## Cd7S4TeSe2 in Cm, no. 8
Stillinger-Weber (force field) results
remark: without LO-TO splitting
highest zone-center phonon frequency: 370 cm-1

## Pt6SiGe3 in C2/m, no. 12, -0.8% [100] uniaxial strain
HSE06 results
volume: 15.7 Å³/atom

## GaNbN2 in P3m1, no. 156
MS-PBEl results
density of states within about 0.2 eV of the Fermi level: 0.396 states/eV per atom
mean Fermi velocity: 3.908 10⁵ m/s

## chalcopyrite MgSiAs2 in I-42d, +3.6% shear strain between [001] and [100]
PBEsol results
remark: without LO-TO splitting
highest zone-center phonon frequency: 389 cm-1

## B4PAsSb2 in Pmm2, at 3 GPa
PBEsol results
volume: 14.8 Å³/atom

## tellurobismuthite (bismuth(III) telluride), at 3 GPa
GFN1-xTB (tight binding) results
volume: 29.1 Å³/atom
experiment: Bi2Te3 (R-3m) at ambient pressure: volume 33.87 Å³/atom (diffraction)

## InCuAg in I4mm, no. 107
HSE06 results
lowest optical phonon at the zone centre (negative if imaginary): 105.2 cm⁻¹

## In2AlGaSSe3 in Cm
HSE06+D3 results
calculated band gap: 1.96 eV

## Zn2Au3Mo in P4/mmm, no. 123
OFR2 results
remark: doubtful: it includes the strain energy of another functional's geometry
formation energy: -0.03 eV/atom

## YFI2 in P6_3/mmc, no. 194
vdW-DF3-opt1 results
formation energy: -2.64 eV/atom

## BeSrAsH in P3m1, no. 156
PBEsol+D3(BJ) results
formation energy: -0.80 eV/atom

## SnZn3Se4 in I-42m, no. 121
PBEsol results
static dielectric constant: 13.6

## AlPt2ZrCa in I-4m2, no. 119
r2SCAN results
resistivity from phonons at 300 K (in the basal plane): 64.28 μΩ cm
resistivity from phonons at 300 K (along c): 69.35 μΩ cm
electron-phonon coupling constant λ: 0.684
electrons' mean free path at 300 K: 2.754 nm

## TlNaS in P4/nmm, no. 129
rev-vdW-DF2 results
volume: 25.2 Å³/atom

## Zn2Pt2Ba in I4/mmm, no. 139, at 1 GPa
CHGNet 0.3.0 (machine-learned potential) results
volume: 21.2 Å³/atom

## famatinite-type Cu3AsSe4, +1.6% [001] uniaxial strain
r2SCAN results
volume: 21.5 Å³/atom

## Mg3Sc2Fe in P4/mmm
MACE-MPA-0 (machine-learned potential) results
volume: 20.7 Å³/atom

## IrTiAs in P-62m, no. 189
MS-PBEl results
formation energy: -0.73 eV/atom

## TaRh2 in Cmmm
r²SCAN+SOC results
calculated band gap: 0.00 eV

## Cd4MgO5 in I4/m, no. 87
r²SCAN+rVV10 results
calculated band gap: 0.50 eV

## IrRbAgKH6 in F-43m, no. 216
PBEsol results
remark: without LO-TO splitting
highest zone-center phonon frequency: 2254 cm-1

## PtRh2Co in I-4m2, no. 119
PBEsol results
volume: 13.2 Å³/atom

## ZnCd3Mg2Te6 in P-4m2, no. 115
PBEsol results
remark: doubtful
static dielectric constant: 10.3

## ZnPbBiSb in Cc
PET-MAD-S 1.6 (machine-learned potential) results
bulk modulus: 40 GPa

## AgYS2 in P3m1, no. 156
PBEsol results
hole mass (harmonic mean over directions): 0.557 m_e
shear modulus (Hill average): 19.26 GPa
Young's modulus (Hill average): 53.08 GPa
elastic constant C11: 116.7 GPa
elastic constant C12: 52.94 GPa
elastic constant C13: 52.09 GPa

## RbBrF in I4/mmm, no. 139
PBEsol results
volume: 26.2 Å³/atom

## MoV2TaO6 in R3, no. 146
r²SCAN+rVV10 results
remark: doubtful
mean electron effective mass: 1.22 m_e

## Mo3V in P4/mmm, no. 123
MACE-MPA-0 (machine-learned potential) results
shear modulus (Hill average): 97.24 GPa
Young's modulus (Hill average): 262.5 GPa
elastic constant C11: 412.3 GPa
elastic constant C12: 275.8 GPa
elastic constant C13: 185.9 GPa
elastic constant C33: 504.3 GPa

## InCuSiSe4 in I-4, no. 82
OFR2 results
formation energy: -0.47 eV/atom

## ZnTe (zinc telluride) in P6_422, no. 181
HSE06 results
calculated smallest direct gap: 1.279 eV
experiment: ZnTe (F-43m): band gap 2.3 eV (300 K)

## OsHBr6 in C2/m, no. 12, at 2 GPa
r²SCAN-L results
largest spin moment on one atom: 1.620 μB

## SnRuBa2O6 in P4/mmm, no. 123
r2SCAN results
remark: doubtful
net magnetic moment: 0.20 μB/atom